tetragonal barium strontium zirconium oxide (BaSrZr2O6) (P4/mmm) was studied in PBEsol, where its G_VRH equals 95.21 GPa, its Young's modulus (Voigt–Reuss–Hill average) equals 239.2 GPa, its elastic tensor component C11 equals 331.3 GPa, its elastic tensor component C12 equals 80.69 GPa and its elastic tensor component C13 equals 78.69 GPa. Within PBEsol, tetragonal intermetallic Fe2Co3Ni3 (P4mm) is found to have a density of states N(E) averaged over approximately EF ± 0.2 eV of 0.812 states/eV per atom, a spin polarization ratio near the Fermi energy of -52.90 % and a max. atomic spin moment ms of 2.691 μ_B. Within Stillinger-Weber (force field), Hg6S3Se2Te (P3m1) (remark: without LO-TO splitting) is found to have a maximum zone-center phonon frequency (no LO-TO splitting) of 338 cm^-1. Within rev-vdW-DF2, GaB3N3As (Cm) (at 3 GPa) is found to have a theoretical VBM–CBM gap of 0.28 eV. Within PBE, Mg4HgTe5 (Imm2) is found to have an effective mass of electrons of 0.16 m_0. monoclinic vanadium cobalt nickel silicide (V3Co4NiSi4) (Pm) (-0.8% biaxial strain parallel to (001)) was studied in PBE, where its magnetic moment per atom equals 0.13 μ_B/atom. Within LAK, MoSi2-type Hf2Cu is found to have a cell volume per atom of 19.4 Å^3/atom. In experiments on it, the volume is 18.64 Å³/atom (diffraction). orthorhombic ordered NbW0.5Mo0.5 (Pmm2) (+2% biaxial strain parallel to (001)) was studied in PBE, where its cell volume per atom equals 17.2 Å^3/atom.